* Ga2NAs in R3m, no. 160: DFT (PBE) density of states within about 0.2 eV of the Fermi level 0.143 states/eV per atom
* HfSnO4 in P-4m2, on the lattice of HfTiO4: DFT (PBEsol) hole mass (harmonic mean over directions) 1.335 m_e
* Pd2MgNiO4 in C2/m, no. 12: DFT (PBE) density 6.617 g/cm³, mean distance to the nearest neighbour 1.952 Å, lattice constant a 12.02 Å, lattice constant b 2.952 Å, lattice constant c 5.141 Å, β of the conventional cell 98.10 °
* hcp aluminum: rev-vdW-DF2 lowest optical phonon at the zone centre (negative if imaginary) 124.1 cm⁻¹
* Sc3GaN4 in P4/mmm: DFT (PBE) volume 11.1 Å³/atom
* Mg3Cd2Zn3S8 in Cmm2: PET-OMat-S (machine-learned potential) formation energy -0.99 eV/atom
* lanarkite-type dilead molybdate, ε_[100] = +3%, uniaxial: MS2 computed smallest direct gap 2.983 eV
* Zr3Ti2O10 in I4/mmm, at 1.5 GPa: MACE-MPA-0 (machine-learned potential) volume 10.6 Å³/atom
* InAlB2N4 in R3m, no. 160: DFT (PBE) computed band gap 0.92 eV
* GaAl2BSb4 in Pmm2, no. 25: HSE06 hybrid DFT computed smallest direct gap 0.780 eV
* anatase titania in I41/amd, no. 141, ε_[001] = -1.2%, uniaxial: DFT (PBEsol) volume 11.3 Å³/atom [measured: unstrained TiO2 (I41/amd): volume = 11.35 Å³/atom (298 K, diffraction)]
* Al2ScN3 in P3m1, +4.5% uniaxial strain along [1-100], other dimensions held: HSE03 computed smallest direct gap 4.142 eV
* cubic BaMoO3, -1% isotropic strain within the (110) plane: MACE-MPA-0 (machine-learned potential) energy relative to the unstrained cell 1.927 meV/atom, mean in-plane stress, positive in tension -2.180 GPa
* WMoTe4 in P-3m1, no. 164, (0001) plane strained biaxially by +1.6%, remaining dimensions unchanged: DFT-LDA hole mass (harmonic mean over directions) 1.388 m_e
* Mo4S5Se3 in Pm, no. 6, Pm configuration, 35% heteroatomic pairs: GW (G0W0@PBEsol) (remark: doubtful: the step to a band edge, which was taken from another method's bands, may not hold here) computed smallest direct gap 1.500 eV
* V2WNb2C5 in R-3m, no. 166, +1% isotropic strain within the (0001) plane: DFT (PBEsol) lattice constant a 3.081 Å, lattice constant c 36.81 Å, density 8.751 g/cm³, mean distance to the nearest neighbour 2.147 Å, shortest distance from C to its first shell of neighbours 2.112 Å, longest distance from C to its first shell of neighbours 2.216 Å
* Pt5S7Se3 in P3m1, no. 156, P3m1 configuration, 10% heteroatomic pairs: r²SCAN+rVV10 (remark: doubtful: it includes the strain energy of another functional's geometry) energy relative to the P3m1 order with 20% unlike pairs -0.676 meV/atom
* NiAu2InSn in P3m1, no. 156: WC density of states within about 0.2 eV of the Fermi level 0.429 states/eV per atom
* Ga5PAs4 in R3m, no. 160: r2SCAN meta-GGA density 5.079 g/cm³, mean distance to the nearest neighbour 2.422 Å, lattice constant a 3.975 Å, lattice constant c 48.70 Å, mean distance from the Ga site to its 4 nearest neighbours 2.435 Å
* PtCoO2 delafossite: PET-OMat-S (machine-learned potential) volume 10.5 Å³/atom
* wurtzite gallium(III) arsenide in P63mc, no. 186: DFT (PBE) shear modulus (Hill average) 39.96 GPa, Young's modulus (Hill average) 98.34 GPa, elastic constant C11 120.2 GPa, elastic constant C12 37.94 GPa, elastic constant C13 23.19 GPa [measured: GaAs (F-43m): shear modulus = 46.6 GPa, Young's modulus = 117 GPa]
* YAlO3 in P3m1: PBE+U electron effective mass 0.39 m_e
* rutile niobium dioxide: DFT (PBE) density of states within about 0.2 eV of the Fermi level 0.496 states/eV per atom
* Ge5Si3 in P3m1, no. 156, ε_[0001] = -1.2%, uniaxial: DFT (PBEsol) volume 21.6 Å³/atom